Computed values

- InGa3Al2P6 (space group Cm): PBEsol computed band gap 1.29 eV
- MgAl2ZrO6 (space group R32, #155), at 1.5 GPa: HSE06@PBE computed band gap 5.63 eV
- Co3TlN (space group Pm-3m, #221), spins alternating (111) planes: vdW-DF computed band gap 0.00 eV
- SnO (space group Pmn21, #31), +2.4% biaxial strain in the (010) plane: SCAN computed band gap 1.71 eV [observed: unstrained SnO (P4/nmm): band gap = 0.7 eV (indirect, optical absorption)]
- In3GaO6 (space group R3, #146): HSE06@PBE computed band gap 2.92 eV
- WMoP2Br2 (space group P-6m2, #187): PBE+D3(BJ) computed band gap 0.00 eV
- Al3V3As8 (space group R3, #146): PBEsol computed band gap 0.00 eV
- Sn3CdO4 (space group C2/m, #12): r2SCAN computed band gap 0.93 eV
- PbZrO3 (space group Amm2, #38), at 1.5 GPa: PBE computed band gap 2.62 eV
- NiIn2SnO6 (space group P-6m2), +2.4% biaxial strain in the (0001) plane: vdW-DF2 computed band gap 0.00 eV
- TiTaWN3 (space group Pm, #6): WC computed band gap 0.00 eV
- MgSnN2 (space group P3m1, #156), at 10 GPa: r2SCAN computed band gap 0.32 eV [observed: MgSnN2 (alloy, Fm-3m) at ambient pressure: band gap = 2.3 eV]
- ScTlS2 (space group P63/mmc, #194), +2% biaxial strain in the (10-10) plane: HSE06 computed band gap 1.39 eV [observed: unstrained ScTlS2 (P63/mmc): band gap = 1.51 eV (optical)]
- PbGe2SiO8 (space group C2, #5): PBE computed band gap 1.64 eV
- NdAuPb (space group P-3m1): WC computed band gap 0.00 eV
- Mo3Sb7 (space group Im-3m, #229), at 2 GPa: WC computed band gap 0.00 eV
- Ag5NiSn2 (space group Pmmn, #59), -0.8% biaxial strain in the (100) plane: PBEsol computed band gap 0.00 eV
- RuNiAl4 (space group I4/mmm, #139), -1% biaxial strain in the (001) plane: PBE computed band gap 0.00 eV
- Li2SeO (space group P63mc, #186): PBE computed band gap 0.00 eV
- LaRh2InSn (space group I4mm): PBE computed band gap 0.00 eV
- CaSrHf2O6 (space group P4/mmm, #123): PBE computed band gap 3.80 eV
- Mn3InN (space group Pm-3m, #221): PBEsol computed band gap 0.00 eV
- PtCoSi2 (space group Pmc21, #26), +1.2% uniaxial strain along [100]: PBEsol computed band gap 0.00 eV
- CoPt2Ni2Si4 (space group P3m1): LDA computed band gap 0.00 eV
- LaTaO4 (space group P-4m2, #115), on the lattice of YTaO4: revPBE computed band gap 1.85 eV
- CdSeMoO6, 2D slab, +1.5% biaxial strain in its plane: LDA computed band gap 3.09 eV
- Ta2NbVO10 (space group Pm, #6), -1.5% uniaxial strain along [001]: SCAN computed band gap 1.79 eV
- RuPd (space group Pm-3m, #221): LDA computed band gap 0.00 eV
- Ni3Au (space group Fm-3m, #225): LDA computed band gap 0.00 eV
- Hf4CN3 (space group Pm-3m, #221), -0.5% biaxial strain in the (001) plane: r2SCAN+rVV10 computed band gap 0.00 eV
- geikielite (MgTiO3) (space group R-3): PBE computed band gap 3.59 eV [observed: band gap = 3.7 eV (298 K)]
- WS2 (space group P63/mmc, #194), at 2 GPa: r2SCAN computed band gap 0.86 eV [observed: WS2 (P63/mmc) at ambient pressure: band gap = 1.35 eV (indirect, bulk)]